Dy2TeS2 [Pnma] was studied in HSE, where its volume equals 24.5 Å³ per atom.
K3GaO3 [C2/m] was studied in r²SCAN, where its volume equals 17.7 Å³ per atom.
Experimentally, LiMnP2O7 (P21) has a volume of 11.58 Å³/atom (diffraction). LiMnP2O7 [P21] was studied in r2SCAN+U, where its volume equals 11.8 Å³ per atom.
In experiments on In2O3 (Ia-3), the volume is 12.94 Å³/atom (diffraction). c-indium(III) oxide was studied in r²SCAN, where its volume equals 13.1 Å³ per atom.
In the lab, Li (R-3m) shows a volume of 21.06 Å³/atom (20 K, diffraction). Within rev-vdW-DF2, 9R Li [R-3m] is found to have a volume of 20.2 Å³ per atom.
AgGa(SO4)2 [C2/m] was studied in HSE, where its volume equals 13.2 Å³ per atom.
Sc2PtGe [Amm2] was studied in r²SCAN, where its volume equals 18.9 Å³ per atom.
When Ba2GeTe2Se2 (P21/m) is measured, the volume is 33.13 Å³/atom (diffraction). Ba2GeTe2Se2 [P21/m] was studied in r2SCAN+rVV10, where its volume equals 34.0 Å³ per atom.
Within r²SCAN, AgCuHgSiTe4 [I-4] is found to have a volume of 29.7 Å³ per atom.
Within r2SCAN+U, ZnNi3B4O10 [P1] is found to have a volume of 9.4 Å³ per atom.
Within GGA-PBEsol, Ho3Y [P63/mmc] is found to have a volume of 30.1 Å³ per atom.
As measured, Cs2TiCl6 (Fm-3m) has a volume of 29.64 Å³/atom (diffraction). Cs2TiCl6 [Fm-3m] was studied in r2SCAN+rVV10, where its volume equals 29.0 Å³ per atom.